Computed values

According to rSCAN, Ti2CaSrO6 in Fm-3m (remark: doubtful) has a hole mass (harmonic mean over directions) of 1.148 m_e.

At the GFN1-xTB (tight binding) level, Rh shows a shear modulus (Hill average) of 83.96 GPa, a Young's modulus (Hill average) of 219.9 GPa, an elastic constant C11 of 296.6 GPa, an elastic constant C12 of 140.0 GPa and an elastic constant C44 of 87.93 GPa. As measured, Rh (Fm-3m) has a shear modulus of 149 GPa, a Young's modulus of 372 GPa (fcc), a C11 of 413 GPa (single crystal), a C12 of 194 GPa (fcc, 300 K) and a C44 of 184 GPa (single crystal).

At the DFT-PBEsol level, NbTaP2 in Cm shows an energy of formation of -1.07 eV/atom.

According to hybrid DFT (HSE06), 4H-Ge ((0001) biaxial strain, ε = -2%) has a calculated smallest direct gap of 0.742 eV.

According to DFT (r2SCAN), Ti2Sr2Sb2OF2 in I4/mmm has a density of states within about 0.2 eV of the Fermi level of 0.406 states/eV per atom.

At the rev-vdW-DF2 level, AlInGaN3 in P4mm (remark: doubtful: it includes the strain energy of another functional's geometry) shows an energy of formation of -0.33 eV/atom.

According to DFT (r2SCAN), Ba2YNbO6 in Fm-3m (+1.5% biaxial strain in the (110) plane) has an energy relative to the unstrained cell of 5.715 meV/atom and a mean in-plane stress, positive in tension of 3.915 GPa.

According to HSE06@PBE, AlGa2P3 in P3m1 (under uniaxial strain of +2.4% in the [1-100] direction, other dimensions fixed) has a calculated smallest direct gap of 2.520 eV.

According to PBE+D3(BJ), Re2Mo2S5Se3 in Pm (uniaxial [010] strain of +0.8%) has a longest distance from Mo to its first shell of neighbours of 2.574 Å and a mean transverse strain of -0.201 %.

According to PBE+D3(BJ), Zn2Cd2S3Se in P3m1 has a calculated smallest direct gap of 0.631 eV.

At the SevenNet-l3i5 (machine-learned potential) level, perovskite MgGeO3 shows a volume of 9.6 Å³/atom. When MgGeO3 (C2/c) is measured, the volume is 10.88 Å³/atom (293 K, diffraction).

At the PBE+D3(BJ) level, Mo3SnSe8 in Imm2 shows a volume of 21.2 Å³/atom.